First-principles data

With SevenNet-0 (machine-learned potential), we obtain for AlSn (R-3m) an average volume per atom of 22 Å^3/atom.

With optB88-vdW, we obtain for trigonal Mo4SSe7 (P3m1) an average volume per atom of 21 Å^3/atom.

With DFT-PBEsol, we obtain for tetragonal ScP2S4I (P4/mmm) an average volume per atom of 24 Å^3/atom.

With DFT-PBEsol, we obtain for cubic perovskite PbSnO3 (Pm-3m) an average volume per atom of 13 Å^3/atom. When PbSnO3 (Fd-3m) is measured, the volume is 15.39 Å³/atom (diffraction).

With CHGNet 0.3.0 (machine-learned potential), we obtain for orthorhombic Mg3SeTe2 (Imm2) an average volume per atom of 32 Å^3/atom.

With DFT (LDA), we obtain for tetragonal AgIn3 (I4/mmm) (+2% biaxial strain in the (001) plane) an average volume per atom of 22 Å^3/atom.

With SevenNet-l3i5 (machine-learned potential), we obtain for hexagonal ScGaO3 (P6_3cm) an average volume per atom of 11 Å^3/atom.

Calculations on orthorhombic Sr2HfZrO6 (Pmm2) with MACE-MPA-0 (machine-learned potential) yield an average volume per atom of 15 Å^3/atom.

With DFT-PBE, we obtain for trigonal HfZrTiO6 (P3m1) an average volume per atom of 11 Å^3/atom.

With MACE-MPA-0 (machine-learned potential), we obtain for rhombohedral LaLuO3 (R-3c) an average volume per atom of 15 Å^3/atom.

With CHGNet 0.3.0 (machine-learned potential), we obtain for cubic TiNi4Al (F-43m) (-1.6% biaxial strain in the (001) plane) an average volume per atom of 12 Å^3/atom.

Calculations on rhombohedral BiSbSe3 (R3m) (at 4 GPa) with MACE-MPA-0 (machine-learned potential) yield an average volume per atom of 25 Å^3/atom.

Calculations on SnHf3O8 (P3m1) (+1% biaxial strain in the (0001) plane) with DFT (LDA) yield an average volume per atom of 29 Å^3/atom.

With rev-vdW-DF2, we obtain for orthorhombic AlGaN2 (Pmma) an average volume per atom of 16 Å^3/atom.

Calculations on GeSi2N4 (Pm) (+0.5% biaxial strain in the (100) plane) with DFT-PBEsol yield an average volume per atom of 11 Å^3/atom.

With PET-MAD-S 1.6 (machine-learned potential), we obtain for monoclinic Ni4SiGe3 (Pm) (+1% biaxial strain in the (001) plane) an average volume per atom of 13 Å^3/atom.